Simulation summary

Crystal & Symmetry & System & observed & Theory & Remark & Result \\
\hline
Zn5S4Te & I-4m2 & -3% biaxial strain in the (001) plane & - & LDA & - & lattice constant a 3.749 Å; lattice constant c 28.02 Å; density 4.914 g/cm³; mean distance to the nearest neighbour 2.319 Å; shortest distance from Zn to its first shell of neighbours 2.295 Å; longest distance from Zn to its first shell of neighbours 2.528 Å \\
Ag3 As1 Ca3 P2 & P3 & - & - & GGA-PBEsol & - & calculated band gap 0.00 eV \\
MoVSe4 & P-6m2 & - & - & rev-vdW-DF2 & - & calculated band gap 0.00 eV \\
WC-type NbN & P-6m2 & at 12 GPa & - & GGA-PBEsol & without LO-TO splitting & highest zone-center phonon 589 cm⁻¹ \\
Al2 N4 Si1 Zn1 & Pm & - & - & GGA-PBE & - & volume 10.7 Å³ per atom \\
LiIn3As2Se2 & P-4m2 & - & - & r²SCAN & - & calculated smallest direct gap 0.778 eV \\
ordered Zr$_{0.5}$Hf$_{0.5}$O$_{2}$ & P$\bar{4}$m2 & under biaxial strain of -1% in the (001) plane & - & PET-OMat-S (machine-learned potential) & - & lowest optical phonon at the zone centre (negative if imaginary) 87.98 cm⁻¹ \\
CdI2-type MgI$_{2}$ & P$\bar{3}$m1 & under biaxial strain of +0.8% in the (0001) plane & - & rVV10 & without LO-TO splitting & highest zone-center phonon 243 cm⁻¹ \\
Cl2 O1 Ru1 & - & freestanding sheet & - & GGA-PBEsol & - & calculated band gap 0.00 eV \\
RuPdZn2 & Pmm2 & - & - & PET-MAD-S 1.6 (machine-learned potential) & without LO-TO splitting & highest zone-center phonon 259 cm⁻¹ \\
Sn & P6$_{3}$/mmc & - & Sn (I41/amd): volume 27.06 Å³/atom (298 K, diffraction) & GGA-PBEsol & - & volume 34.8 Å³ per atom \\
Ca1 F2 Na2 O1 & P4/mmm & uniaxially strained by +0.5% along [001] & - & HSE06@PBE & - & calculated band gap 3.78 eV \\
TlPbI3 & Pm-3m & - & TlPbI3 (Cmcm): volume 40.81 Å³/atom (diffraction) & MS2 & - & volume 48.5 Å³ per atom \\
orthorhombic LaScO$_{3}$ & Pnma & uniaxially strained by +1.5% along [001] & unstrained LaScO3 (Pnma): band gap 6.0 eV (onset of optical conductivity) & HSE & - & calculated smallest direct gap 5.809 eV \\
TaCo6Ge6 & P6/mmm & +2% uniaxial strain along [1-100], other dimensions held & - & GGA-PBE & - & density of states within about 0.4 eV of the Fermi level 0.796 states/eV per atom; energy relative to the unstrained cell 4.623 meV/atom; uniaxial stress, positive in tension 5.657 GPa \\
rock-salt AlSb & - & - & AlSb (cubic, F-43m): formation enthalpy -50.2 kJ/mol (298 K) & LDA & - & formation energy 0.00 eV per atom \\
S2 Sn1 & - & freestanding sheet, ε$_{biax}$ = +3% in plane & - & GGA-PBEsol & - & energy relative to the unstrained cell 18.11 meV/atom; mean in-plane stress, positive in tension 2.315 N/m \\
BaPbSn2O6 & Amm2 & -0.8% biaxial strain in the (001) plane & - & GGA-PBE & - & volume 14.3 Å³ per atom \\
Hf1 S2 Se2 Zr1 & - & freestanding sheet, ε$_{biax}$ = +1% in plane & - & PET-OMat-S+D3(BJ) (machine-learned potential) & - & lowest optical phonon at the zone centre (negative if imaginary) 51.06 cm⁻¹ \\
Se2 V1 & - & freestanding sheet, ε$_{biax}$ = +1% in plane & - & r²SCAN & not the ground state; doubtful & energy relative to the unstrained cell 1.816 meV/atom; mean in-plane stress, positive in tension 0.896 N/m \\
MoN & P63/mmc & +2% biaxial strain in the (0001) plane, other dimensions held & - & PW91 & - & density of states within about 0.2 eV of the Fermi level 0.395 states/eV per atom \\
Sr2InTaO6 & I4/m & on the lattice of Sr2GaTaO6 & unstrained Sr2InTaO6 (P21/c): band gap 3.84 eV (powder, diffuse reflectance) & HSE06@PBE & - & calculated band gap 6.59 eV \\
Mo2 W5 & Fmmm & uniaxially strained by +2.4% along [010] & - & EAM (force field) & - & volume 16.0 Å³ per atom \\
B-type Sc2O3 & C2/m & +4.5% uniaxial strain along [001] & unstrained Sc2O3 (Ia-3): band gap 6.0 eV (approximate) & r²SCAN & - & calculated band gap 4.04 eV \\